Calculated properties

When scandium orthotantalate in P21 is calculated with DFT (LDA), the theoretical band gap is 3.1 eV.
When CoAgCu3 in Imm2 (under uniaxial strain of -1% in the [010] direction) is calculated with DFT-PBE, the longest Ag–X distance (X = first-shell neighbor) is 2.752 angstrom and the mean ε_trans is 0.463 %.
We ran rev-vdW-DF2 on NbReSTe3 in P3m1 and found that its atomic volume is 24 Å³/atom.
In the lab, unstrained RuAl (CsCl type (B2), Pm-3m) shows a density of 7.87 g/cm³ (theoretical density). We ran DFT-PBE on B2 RuAl in Pm-3m (-1.2% uniaxial strain along [001]) and found that its ρ is 7.884 g cm⁻³, its mean NN distance is 2.597 angstrom, its min. Ru–1NN distance is 2.597 angstrom, its longest Ru–X distance (X = first-shell neighbor) is 2.597 angstrom and its mean ε_trans is 0.384 %.
When ordered TiSnS2.5Se1.5 in Pm (under uniaxial strain of -2.4% in the [100] direction) is calculated with r2SCAN+D3(BJ), the lattice parameter a is 6.207 angstrom, the cell parameter along the b axis is 3.605 angstrom, the lattice parameter c is 11.96 angstrom, the ρ is 4.534 g cm⁻³, the mean NN distance is 2.497 angstrom and the min. Sn–1NN distance is 2.539 angstrom.
When unstrained CuBr (F-43m) is measured, the highest zone-centre phonon is 135 cm⁻¹ (77 K, inelastic neutron scattering). We ran PET-OMAD-S (machine-learned potential) on γ-cuprous bromide in F-43m (+3% equibiaxial strain in (001)) (remark: without LO-TO splitting) and found that its ω_max(Γ) is 143 cm^-1.
When VTi3Si4 in Pmmm is calculated with DFT-PBEsol, the ρ is 4.630 g cm⁻³, the mean NN distance is 2.557 angstrom, the lattice parameter a is 3.502 angstrom, the cell parameter along the b axis is 4.177 angstrom, the lattice parameter c is 7.525 angstrom and the average nearest-neighbor distance at the 12-coordinate V site is 2.686 angstrom.
We ran DFT-PBE on CaNi2Se4 in Fd-3m and found that its N(E) within ~0.4 eV of E_F is 0.720 states/eV per atom, its degree of spin polarisation around E_F is 31.14 % and its highest spin magnetic moment among all atomic sites is 0.531 μ_B.
When Pb2CdSe3 in Immm is calculated with DFT (LDA) (remark: doubtful: it includes the strain energy of another functional's geometry), the E_form is -0.5 eV/atom.
When CuSnO2 in I4mm is calculated with MACE-MPA-0 (machine-learned potential), the frequency of the lowest Γ-point optical mode (negative values denote imaginary frequencies) is 133.2 cm^-1.
We ran DFT-PBEsol on Fe4CoPdNi2 in Amm2 and found that its longest Fe–X distance (X = first-shell neighbor) is 2.616 angstrom.
We ran DFT-PBE on SnSi5C6 in P3m1 (-1.2% biaxial strain in the (0001) plane) and found that its ε_zz (z normal to the (0001) plane) is 0.280 %.
When Y3AlN4 in Pm is calculated with r2SCAN+D3(BJ), the electron effective mass m* is 0.36 m0.
We ran DFT-PBEsol on ordered Mg0.5Zn0.5S0.75Se0.25 in P3m1 (+2.4% biaxial strain parallel to (10-10), zero out-of-plane strain) and found that its theoretical band gap is 1.7 eV.
We ran DFT (LDA) on WMo2S4Se2 in P3m1 (under uniaxial strain of +2.25% in the [1-100] direction) and found that its theoretical minimum direct band gap is 0.852 eV.
We ran DFT-PBEsol on In2NSb in R3m (under uniaxial strain of -0.75% in the [11-20] direction) (remark: doubtful) and found that its mean Fermi speed is 5.205 10⁵ m/s.
We ran PET-MAD-S 1.6 (machine-learned potential) on ordered Ga0.5Al0.5P0.75As0.25 in Pm (under uniaxial strain of +1.2% in the [100] direction) and found that its atomic volume is 21 Å³/atom.
When Ti3C2 in R3m (+3% biaxial strain parallel to (0001), zero out-of-plane strain) is calculated with DFT-PBE, the mean NN distance is 2.129 angstrom, the min. Ti–1NN distance is 2.088 angstrom and the longest Ti–X distance (X = first-shell neighbor) is 2.261 angstrom.
We ran HSE06@PBE on K5SnAs3 in P21/c (+1% biaxial strain parallel to (001), zero out-of-plane strain) and found that its theoretical band gap is 1.2 eV.
When SiGe in Imm2 (+0.5% biaxial strain in the (010) plane) is calculated with Tersoff (force field), the atomic volume is 21 Å³/atom.
When MgSn5O6 in P4mm is calculated with vdW-DF-cx, the electron effective mass m* is 0.37 m0.
We ran RPBE on Pb2HfTiO6 in I4mm (+2% biaxial strain in the (100) plane, other dimensions held) and found that its harmonic average of the effective mass of holes over crystal directions is 0.576 m0.
In the lab, unstrained ZnIn2Se4 (thiogallate, I-4) shows a smallest direct gap of 1.82 eV (300 K, optical). We ran HSE06+D3(BJ) on zinc indium selenide in I-4 (+1% equibiaxial strain in (001)) and found that its theoretical minimum direct band gap is 1.944 eV.
We ran DFT-PBE on a freestanding sheet of tungsten telluride (uniaxially strained by +3% along a shortest lattice vector, transverse dimensions unchanged) and found that its harmonic average of the effective mass of holes over crystal directions is 0.388 m0, its strain energy E_s is 8.288 meV/atom and its uniaxial stress (tension positive) is 2.350 N/m.